DFT results

| Crystal | Symmetry | Case | Functional | Remark | Result | observed |
|---|---|---|---|---|---|---|
| HfO2 | Pbca | (001) surface, 10.1 Å film | DFT (r2SCAN) | - | mean nearest-neighbour distance 2.034 Å; height difference between the highest and lowest nuclei in the film 9.295 Å; minimum nearest-neighbour distance 1.946 Å | - |
| half-Heusler TiPtGe | F-43m | (110) surface, 10.6 Å film | DFT-PBE | - | electron affinity (EA) 4.22 eV | - |
| Ta4Co2N | Fd-3m | neutral Ta_Co, 28-atom cell, μi = μi(pure element) | PET-OMat-S (machine-learned potential) | - | defect formation enthalpy ΔHf 1.10 eV | - |
| α-quartz SiO2 | P3221 | (0001) surface, 5.5 Å film | HSE06@PBE | - | electron affinity (EA) 4.21 eV | SiO2 (amorphous): electron affinity 0.9 eV (298 K) |
| ScB7N8 | Cm | neutral V_N (site 7 of 8), supercell of 48 atoms | rev-vdW-DF2 | - | maximum local spin moment 0.087 μ_B | - |
| Ga2AlAsSb2 | P3m1 | (11-20) surface, 4.3 Å film | vdW-DF-cx | - | computed direct band gap 1.466 eV | - |
| ScAl2In3N6 | P2/m | - | DFT (r2SCAN) | - | mean Sc–neighbor distance (6 nearest neighbors) 2.211 Å; mean Al–neighbor distance (6 nearest neighbors) 2.175 Å | - |
| Si3C | Imm2 | - | DFT-PBEsol | - | computed energy gap 0.00 eV | - |
| Sb2AsPO8 | Pm | - | DFT (LDA) | doubtful: it includes the strain energy of another functional's geometry | E_f -1.82 eV atom⁻¹ | - |
| In3NPAs | P3m1 | neutral P_N, 24-atom cell, μi = μi(pure element) | DFT-PBE | - | defect formation enthalpy ΔHf -1.60 eV | - |
| O'3-NaNiO2 | - | N_O, doped with 5.56% nitrogen | DFT-PBEsol | - | DOS near EF (about ±0.4 eV) 0.319 states/eV per atom; spin polarization P close to the Fermi level 66.71 %; cell spin magnetic moment 7.988 μ_B; maximum local spin moment 0.711 μ_B | - |
| RuIr | R-3m | (11-20) surface, 6.7 Å film | DFT (LDA) | doubtful: it includes the strain energy of another functional's geometry | surface energy σ 3.83 J/m² | - |
| Te | Pm-3m | - | DFT-PBEsol | - | a 3.150 Å | - |
| SnGeS4 | I4_1/a | 2D form, number of layers: 2 | HSE06@PBE | - | electron affinity (EA) 4.28 eV | - |
| PbGeCSi | P3m1 | (11-20) slab, 3.8-Å-thick slab | DFT-PBEsol | - | mean nearest-neighbour distance 2.022 Å; height difference between the highest and lowest nuclei in the film 2.961 Å; minimum nearest-neighbour distance 1.769 Å | - |
| Pt2Ni2SiGe3 | Pm | Zn_Pt (next to 5 Ge, 4 Ni and 1 Si), 1-in-8 replacement | DFT (r2SCAN) | - | a 5.463 Å; cell parameter along the b axis 3.591 Å; lattice parameter c 5.975 Å; doped-site bond distance d_avg, averaged over the 10 nearest neighbours 2.633 Å; relative variation of the volume per atom -0.054 % | - |
| CoSn2 | I4/mcm | neutral V_Co, supercell of 24 atoms | DFT-PBE | - | DOS near EF (about ±0.4 eV) 0.609 states/eV per atom; spin polarization P close to the Fermi level -3.64 %; cell spin magnetic moment 1.132 μ_B; maximum local spin moment 0.339 μ_B | - |
| orthorhombic MgSiN2 | Pna2_1 | neutral V_N (site 2 of 2), 32-atom cell, μi = μi(pure element) | DFT (r2SCAN) | doubtful: it includes the strain energy of another functional's geometry | defect formation enthalpy ΔHf 5.89 eV | - |
| NbMo3S8 | Pmm2 | - | DFT (LDA) | - | DOS near EF (about ±0.4 eV) 0.241 states/eV per atom | - |
| L12 Fe3Pt | - | (111) slab, 6.4-Å-thick slab | LDA (VWN) | - | magnetization M 2.15 Bohr magnetons per atom | - |
| chalcopyrite-type ZnGeP2 | - | (110) slab, 3.9-Å-thick slab | hybrid DFT (HSE06) | - | VBM depth below vacuum 6.18 eV | - |
| KNiFeAs2 | I-4m2 | (100) slab, 7.6-Å-thick slab | DFT-PBE | doubtful | workfunction 3.83 eV | - |
| Co2AsSb | Cm | (010) slab, 5.5-Å-thick slab | DFT (r2SCAN) | doubtful: it includes the strain energy of another functional's geometry | surface energy σ 1.42 J/m² | - |
| AgAl3 | - | (100) film, about 10 Å thick ({111} on the underlying cubic axes) | DFT (LDA) | - | workfunction 4.28 eV | - |
| Ti2InC MAX phase | - | (11-20) slab, 7.8-Å-thick slab | DFT-PBEsol | - | surface energy σ 2.47 J/m² | - |
| AlInPO5 | P1 | - | revPBE+D3(BJ) | doubtful | hole effective mass mh* harmonically averaged over directions 6.025 m_0 | - |
| ScCu2GaO4 | P-3m1 | (11-20) slab, 4.6-Å-thick slab | r2SCAN+D3(BJ) | - | electron affinity (EA) 3.24 eV | - |
| ZrNBr | Pmmn | - | DFT (LDA) | - | computed direct band gap 1.734 eV | - |
| HfSiO4 | F-43m | - | SevenNet-l3i5+D3(BJ) (machine-learned potential) | - | mean atomic volume 23.2 Å3/atom | HfSiO4 (I41/amd): volume 10.73 Å³/atom (diffraction) |
| Ge2SiN4 | Imma | Sb_Ge (6-fold site), 1-in-8 replacement | PET-OMat-S (machine-learned potential) | - | substitution energy 2.27 eV | - |
| hcp Al | P63/mmc | (10-10) surface, 9.9 Å film | revPBE | - | surface energy σ 0.77 J/m² | Al (fcc, Fm-3m): mean surface energy 1.1 J/m² |
| tetragonal rutile VO2 | - | (100) slab, 13.7-Å-thick slab | DFT-PBEsol | - | workfunction 5.83 eV | VO2 (P21/c): work function 4.81 eV |